| Crystal | Symmetry | Theory | Volume [Å³/atom] | observed |
|---|---|---|---|---|
| orthorhombic BeSiAsP | I2₁2₁2₁, orthorhombic | r2SCAN+rVV10 | 18 | - |
| orthorhombic Ba₅Bi₂O₂ | Pnma, orthorhombic | r2SCANh | 36 | - |
| tetragonal CuFeSe₂ (copper iron selenide) | P4̄2m, tetragonal | r2SCAN | 21 | CuFeSe2 (P-42c): volume = 21.12 Å³/atom (diffraction) |
| orthorhombic La₄AuO₄I₃ | Amm2, orthorhombic | r2SCAN+rVV10 | 24 | - |
| triclinic YSbO₄ | P1̄, triclinic | r2SCAN | 12 | - |
| tetragonal Bi₈Ge₅O₂₀(CO₄) | I4̄, tetragonal | r2SCANh | 15 | - |
| rhombohedral Mn₂CrSbO₆ | R3, rhombohedral | r2SCAN+U | 11 | Mn2CrSbO6 (P21/c): volume = 10.63 Å³/atom (300 K, diffraction) |
| hexagonal EuAl₁₂O₁₉ | P6₃mc, hexagonal | r2SCAN | 9 | - |
| tetragonal TiW₇ | P4/mmm, tetragonal | r2SCAN+rVV10 | 16 | - |
| chalcopyrite zinc tin arsenide | - | r2SCAN+rVV10 | 25 | volume = 25.04 Å³/atom (diffraction) |
| Cu2HgSiTeS3 | Cm | r2SCAN | 21 | - |
| cubic LiZnP (lithium zinc phosphide) | F4̄3m, cubic | HSE06 | 16 | volume = 16.08 Å³/atom (diffraction) |